{"compound": "La2CuSi2", "space_group": "C2/m", "method": "GGA-PBEsol", "mean distance from the Cu site to its 3 nearest neighbours [Å]": 2.401}
{"compound": "CoCu3In4", "space_group": "P4/mmm", "method": "GGA-PBEsol", "density of states within about 0.2 eV of the Fermi level [states/eV per atom]": 0.379, "spin polarisation near the Fermi level [%]": -26.70, "largest spin moment on one atom [μB]": 0.738}
{"compound": "AgC2Se2O6F6", "space_group": "P-1", "method": "r2SCAN+D3(BJ)", "remark": "doubtful: two programs disagree under rev-vdW-DF2", "mean distance from the Se site to its 3 nearest neighbours [Å]": 1.644}
{"compound": "chalcopyrite AgAlTe2", "system": "biaxially strained by -3% in the (100) plane", "method": "PET-MAD-S 1.6+D3(BJ) (machine-learned potential)", "volume [Å³/atom]": 29.4, "expt.": "unstrained AgAlTe2 (I-42d): volume = 29.31 Å³/atom (diffraction)"}
{"compound": "Mn5Ge", "space_group": "P-62m", "method": "RPA@r2SCAN", "formation energy [eV/atom]": -0.04}
{"compound": "V5Ge", "space_group": "Cmmm", "system": "biaxially strained by -0.75% in the (100) plane", "method": "PET-OMat-S (machine-learned potential)", "volume [Å³/atom]": 13.5}
{"compound": "Sn3Pt2S7Se3", "space_group": "P3m1", "method": "PET-MAD-S 1.6+D3(BJ) (machine-learned potential)", "shear modulus (Hill average) [GPa]": 26.95, "Young's modulus (Hill average) [GPa]": 67.65, "elastic constant C11 [GPa]": 143.3, "elastic constant C12 [GPa]": 46.77, "elastic constant C13 [GPa]": 19.50, "elastic constant C33 [GPa]": 41.56}
{"compound": "Ir8Ni", "space_group": "I4/mmm", "method": "r2SCAN meta-GGA", "volume [Å³/atom]": 14.0}
{"compound": "Sc2Y2GaN5", "space_group": "R-3m", "method": "optB88-vdW", "mean electron effective mass [m_e]": 0.29}
{"compound": "PtPdFe3", "space_group": "I4mm", "method": "EAM (force field)", "remark": "without LO-TO splitting", "highest zone-center phonon frequency [cm-1]": 284}
{"compound": "In2NP", "space_group": "P3m1", "system": "ordered P3m1 structure with 50% unlike-atom pairs", "method": "AM05", "remark": "doubtful: it includes the strain energy of another functional's geometry", "energy relative to the P3m1 order with 25% unlike pairs [meV/atom]": 15.99}
{"compound": "rhombohedral LaAlO3", "space_group": "R-3c", "system": "-1% biaxial strain in the (10-10) plane", "method": "GGA-PBEsol", "volume [Å³/atom]": 10.7, "expt.": "unstrained LaAlO3 (R-3c): volume = 10.85 Å³/atom (diffraction)"}
{"compound": "Ni2CuIn2", "space_group": "P3m1", "method": "r2SCAN-L", "density of states within about 0.2 eV of the Fermi level [states/eV per atom]": 0.582}
{"compound": "NiFe3O6", "space_group": "Cmmm", "method": "HSE06 hybrid DFT", "volume [Å³/atom]": 10.4}
{"compound": "Ti4CrC2N3", "space_group": "R3m", "method": "PET-OMat-S (machine-learned potential)", "volume [Å³/atom]": 9.7}
{"compound": "CrGaB2O6", "space_group": "R-3", "system": "+2.25% axial strain along [0001] at fixed cross-section", "method": "GGA-PBEsol", "remark": "doubtful", "hole mass (harmonic mean over directions) [m_e]": 4.084}